DFT results

beta-MnO2 [P42/mnm], +1.5% uniaxial strain along [110] by PBEsol → electronic DOS in a window of about ±0.2 eV centered on the Fermi energy 0.251 states/eV per atom, largest single-site spin moment (m_max) 2.168 μB, strain energy E_s 2.856 meV per atom, tension-positive uniaxial stress 6.688 GPa [experiment: unstrained MnO2 (P42/mnm): ordered moment = 2.34 μB (for Mn)]
hexagonal lead vanadium sulfide PbVS3 [P63/mmc] by r2SCAN+rVV10 → electronic DOS in a window of about ±0.2 eV centered on the Fermi energy 0.689 states/eV per atom, spin polarization near the Fermi level 81.03 %, largest single-site spin moment (m_max) 0.863 μB